CuPt7Au (space group Imm2) / EAM (force field) / bulk modulus K: 260 GPa
SrCuBi (space group P4/nmm), Ba substituting for Sr, 12.5% Ba / OFR2 / electronic DOS in a window of about ±0.4 eV centered on the Fermi energy: 0.155 states/eV per atom
cubic MnPtCuAl (space group F-43m) / mBEEF / electronic DOS in a window of about ±0.2 eV centered on the Fermi energy: 0.369 states/eV per atom / ⟨vF⟩: 7.806 10⁵ m/s / spin polarization around the Fermi energy: -18.04 % / largest local spin magnetic moment μ_spin: 3.900 μB
orthorhombic CrRh2Ni5 (space group Pbam) / r2SCAN / electronic DOS in a window of about ±0.4 eV centered on the Fermi energy: 1.413 states/eV per atom
Sr3GeO (space group Pnma), (001) surface, 3.5 Å film / PBEsol / ⟨dNN⟩: 2.557 Å / film thickness (nucleus to nucleus): 2.153 Å / shortest interatomic distance: 2.393 Å
Sc5Ag4In (space group P4/mmm), (110) surface, 9.6 Å film / HSEsol (remark: doubtful: it includes the strain energy of another functional's geometry) / surface energy γ: 1.3 J m-2
trigonal Ba3Au2Zn2P4 (space group P-3m1), Al-for-Zn substitution, 1 of 8 replaced / r2SCAN / electronic DOS in a window of about ±0.4 eV centered on the Fermi energy: 0.217 states/eV per atom
Hf5CN4 (space group C2/m), (100) surface, 13.9 Å film / r2SCAN / electronic DOS in a window of about ±0.2 eV centered on the Fermi energy: 0.265 states/eV per atom
(110) tetragonal RhPt2Ni2Al5 surface (space group P4/mmm), t_film = 4.2 Å / r2SCAN / calculated band-gap energy: 0.0 eV
monoclinic Rb2TlInO4 (space group P2/m), neutral In monovacancy, 32-atom host supercell / r2SCAN+rVV10 / calculated widest DOS gap near the Fermi level EF: 1.461 eV / calculated E_LUMO − E_HOMO: 0.000 eV
orthorhombic La2OS2 (space group Ibam), neutral S monovacancy, pure-element reservoirs, 30-atom supercell / SCAN+rVV10 (remark: doubtful: it includes the strain energy of another functional's geometry) / energy of formation: 4.4 eV
orthorhombic La3AlGa3 (space group Imm2) / r2SCAN / calculated density: 5.806 g/cm3 / ⟨dNN⟩: 2.850 Å / length of lattice vector a: 4.272 Å / b: 4.555 Å / cell parameter along the c axis: 19.19 Å / mean bond length at the Ga site for 2-fold coordination: 2.555 Å
trigonal TiPdGe (space group P31m), Nb-for-Pd substitution, 1 of 9 replaced / r2SCAN (remark: doubtful: the average over energy may be far from the value at the Fermi level itself, and can even change the other way) / electronic DOS in a window of about ±0.4 eV centered on the Fermi energy: 0.558 states/eV per atom
rhombohedral scandium chloride (space group R-3) / LDA / atomic volume: 23 Å³/atom; vs experiment: volume 26.11 Å³/atom (293 K, diffraction)
tetragonal Ba3InS4Cl (space group I4/mcm), neutral In monovacancy, pure-element reservoirs, 36-atom supercell / MACE-MPA-0 (machine-learned potential) / energy of formation: 3.4 eV
monoclinic Cd5S3Se2 (space group C2), Ag-for-Cd substitution (site 1 of 3), 1 of 15 replaced / r2SCAN / length of lattice vector a: 13.32 Å / b: 5.939 Å / cell parameter along the c axis: 9.445 Å / average distance from the dopant site to its 4 nearest neighbors: 2.571 Å / relative change in volume per atom: -0.607 %
tetragonal Ti3GeO8 (space group P-4m2), neutral O interstitial, 48-atom host supercell / HSE06 / calculated widest DOS gap near the Fermi level EF: 3.889 eV / calculated E_LUMO − E_HOMO: 3.889 eV
monoclinic Sn3Si13 (space group Cm), neutral Si monovacancy (site 12 of 13), 48-site supercell, μ_Si at the Si-rich limit / HSE06 (remark: doubtful: it includes the strain energy of another functional's geometry) / energy of formation: 1.5 eV
Au2Cu2AlIn3Te8 (space group C2) / LDA (remark: doubtful: it includes the strain energy of another functional's geometry) / formation energy: -0.1 eV atom⁻¹
(100) anti-K2NiF4-type K4OBr2 surface, t_film = 12.8 Å / HSEsol+SOC / calculated smallest valence-to-conduction band gap at the same k-point: 2.078 eV
rhombohedral RhTeBr (space group R3m) / LDA+U / average electron effective mass: 0.54 m0
Lu2Sn2O7 (space group Fd-3m), La substituting for Lu, 1 in 8 / HLE16 / calculated widest DOS gap near the Fermi level EF: 2.501 eV / calculated E_LUMO − E_HOMO: 2.501 eV
TiAl7 (space group P2/m), neutral N interstitial, 32-atom cell / r2SCAN / maximum change in position of a host atom: 0.084 Å
tetragonal WMoPt2 (space group P4/mmm), neutral Pt monovacancy, pure-element reservoirs, 32-atom supercell / PBEsol / energy of formation: 3.1 eV
cubic magnesium silicide (space group Fm-3m), Ru-for-Mg substitution, 1 of 32 replaced / HSE06 / calculated E_LUMO − E_HOMO: 0.000 eV
monoclinic CaMg3Zn8 (space group Cm), neutral Mg monovacancy (next to 4 Mg and 12 Zn), 36-atom host supercell / HSE06 / electronic DOS in a window of about ±0.4 eV centered on the Fermi energy: 0.266 states/eV per atom
YCrPt6 (space group P4/mmm), neutral Pt vacancy (next to 8 Pt and 4 Y), 32-atom cell / PBEsol / electronic DOS in a window of about ±0.4 eV centered on the Fermi energy: 0.937 states/eV per atom / spin polarization around the Fermi energy: 43.62 % / net spin magnetization integrated over the cell: 9.002 μB / largest local spin magnetic moment μ_spin: 2.577 μB
HfTa2NbC4 (space group Pmm2), neutral Hf vacancy, 32-atom cell, from the pure elements / PBEsol (remark: doubtful) / energy of formation: 6.0 eV
arsenic trioxide, Ge-for-As substitution (site 2 of 2) in a sheet, 1 of 8 replaced / r2SCAN (remark: doubtful) / CBM depth below vacuum: 4.6 eV
(110) zircon-type ytterbium orthovanadate surface, t_film = 9.9 Å / PBEsol (remark: doubtful; 4f levels left out) / ionization potential: 7.7 eV
monoclinic Ca3Mg4Ge4 (space group C2/m), neutral Mg monovacancy, pure-element reservoirs, 33-atom supercell / PET-OMAD-S (machine-learned potential) / energy of formation: 1.0 eV
orthorhombic Hf3TiC4 (space group Pmmm), neutral Hf monovacancy (site 2 of 2), 32-atom host supercell / PBEsol / electronic DOS in a window of about ±0.4 eV centered on the Fermi energy: 0.246 states/eV per atom